[PBEsol] polar Pca2₁ phase of Hf0.5Zr0.5O2 with 12.5 cat.% Ga and compensating vacancies on 3.12% of O sites, (001) film at -2% biaxial strain, one quasi-random Hf14Zr14Ga4O62 cell (remark: not checked against measurements): cell parameter a = 5.139 Å, unit-cell parameter b = 4.913 Å, lattice parameter c = 5.121 Å
[HSE06] (Zn, Hf)-codoped w-Al0.75Sc0.25N with Zn on 4.17% and Hf on 4.17% of cation sites, stress-free, one quasi-random Al32Sc12Hf2Zn2N48 cell (remark: not checked against measurements): cell parameter a = 3.251 Å, lattice parameter c = 5.012 Å
[r²SCAN] Nb2GaC MAX phase in P63/mmc: unit-cell edge length a = 3.139 Å, c = 13.553 Å [measured: a = 3.13, c = 13.56 Å (powder)]
[r²SCAN] cubic Laves phase Al2Lu in Fd-3m: unit-cell edge length a = 7.704 Å [measured: a = 7.744 Å (powder XRD)]
[PBEsol] wurtzite AlN doped with In (8.33% of all cation sites), with the dopants filling adjacent c-planes in sequence, stress-free, Al44In4N48 cell (remark: not checked against measurements): cell parameter a = 3.145 Å, lattice parameter c = 5.055 Å
[r²SCAN] wurtzite Al0.75Sc0.25N with Mg on 2.08% of the cation sites and O on 2.08% of the anion sites, stress-free, one quasi-random Al35Sc12MgN47O cell (remark: not checked against measurements): cell parameter a = 3.225 Å, lattice parameter c = 5.019 Å
[HSE06] polar orthorhombic (Pca2_1) HfO2, Al on 12.5% of cation sites, Ce on 6.25% of cation sites, compensating O vacancies on 3.12% of O sites, stress-free, one quasi-random Hf26Al4Ce2O62 cell (remark: not checked against measurements; the polar phase is strongly distorted): cell parameter a = 5.257 Å, unit-cell parameter b = 4.992 Å, lattice parameter c = 5.072 Å
[r2SCAN+rVV10] the 180° domain wall on (10-10) in wurtzite Al0.667Sc0.167Ga0.167N, the zigzag inversion boundary IDB*, one random arrangement of 216 sites: a_single-domain = 3.189 Å, single-domain lattice parameter c = 5.047 Å
[LDA] (Mg, Si)-codoped w-Al0.75Sc0.25N with Mg on 2.08% and Si on 2.08% of cation sites, stress-free, one quasi-random Al34Sc12SiMgN48 cell (remark: not checked against measurements): cell parameter a = 3.201 Å, lattice parameter c = 4.953 Å
[r²SCAN] HfRhSi in Pnma, axes b < a < c: unit-cell edge length a = 6.487 Å, b-axis lattice constant = 3.899 Å, c = 7.410 Å
[r²SCAN] rock-salt LuS in Fm-3m: unit-cell edge length a = 5.3614 Å [measured: a = 5.32 Å (diffraction)]
[LDA] polar Pca2₁ phase of Hf0.5Zr0.5O2 with 3.12 cat.% Ca and compensating vacancies on 1.56% of O sites, stress-free, one quasi-random Zr16Hf15CaO63 cell (remark: not checked against measurements): cell parameter a = 5.199 Å, unit-cell parameter b = 5.001 Å, lattice parameter c = 5.035 Å
[PBEsol] (Mg, Ti)-codoped w-AlN with Mg on 16.7% and Ti on 16.7% of cation sites, (0001) film at -1% biaxial strain, one quasi-random Al32Mg8Ti8N48 cell (remark: not checked against measurements): cell parameter a = 3.161 Å, lattice parameter c = 5.054 Å
[HSE06] wurtzite GaN with Er on 50% of the cation sites, stress-free, one quasi-random Ga24Er24N48 cell (remark: not checked against measurements): cell parameter a = 3.535 Å, lattice parameter c = 5.258 Å
[r²SCAN] K2SrIn7 in Cmcm, axes a < b < c: unit-cell edge length a = 5.058 Å, b-axis lattice constant = 12.031 Å, c = 19.856 Å
[r2SCAN+rVV10] wurtzite Al0.67Sc0.33N with Be on 4.17% of the cation sites and O on 4.17% of the anion sites, stress-free, one quasi-random Al30Sc16Be2N46O2 cell (remark: not checked against measurements): cell parameter a = 3.262 Å, lattice parameter c = 4.965 Å
[LDA] polar o-ZrO2 co-doped with cation-site V (12.5%) and anion-site N (6.25%), stress-free, one quasi-random Zr28V4O60N4 cell (remark: not checked against measurements; a more distorted form of the stress-free polar phase is lower): cell parameter a = 5.238 Å, unit-cell parameter b = 4.988 Å, lattice parameter c = 5.021 Å
[r²SCAN] SnMo6S8 in R-3: hexagonal lattice constant a = 9.265 Å, c (hexagonal axes) = 11.416 Å
[HSE06] polar o-phase of ZrO2 (Pca2_1) with Ge substituting 6.25% of the cations and 3.12% of the O sites left vacant without charge compensation, stress-free, one quasi-random Zr30Ge2O62 cell (remark: not checked against measurements): cell parameter a = 5.289 Å, unit-cell parameter b = 5.050 Å, lattice parameter c = 5.113 Å
[r²SCAN] lanthanum-doped Al0.67Sc0.33N, hexagonal BN-like polymorph with planarity enforced, 12.5% cation-site doping, stress-free, one quasi-random Al26Sc16La6N48 cell (remark: not checked against measurements): cell parameter a = 3.602 Å, lattice parameter c = 4.378 Å
[r2SCAN+rVV10] TiO2/GeO2 superlattice (anatase structure, (001) orientation), 1 and 1 cation planes in turn, stress-free, space group I-4m2, the ideal anatase cell's axes a ≤ b (remark: not checked against measurements): lattice parameter along the a axis = 3.699 Å, b lattice parameter = 3.699 Å, c = 9.587 Å, cell volume per formula unit = 32.79 Å^3
[PBEsol] lutetium-doped Al0.75Sc0.25N, hexagonal BN-like polymorph with planarity enforced, 12.5% cation-site doping, stress-free, one quasi-random Al30Sc12Lu6N48 cell (remark: not checked against measurements): cell parameter a = 3.474 Å, lattice parameter c = 4.332 Å
[r²SCAN] LaNi2Sn2 in P4/nmm: unit-cell edge length a = 4.467 Å, c = 10.182 Å
[r²SCAN] In-doped zinc-blende GaN (8.33% of cations replaced), stress-free, one quasi-random Ga44In4N48 cell (remark: not checked against measurements): cell parameter a = 4.540 Å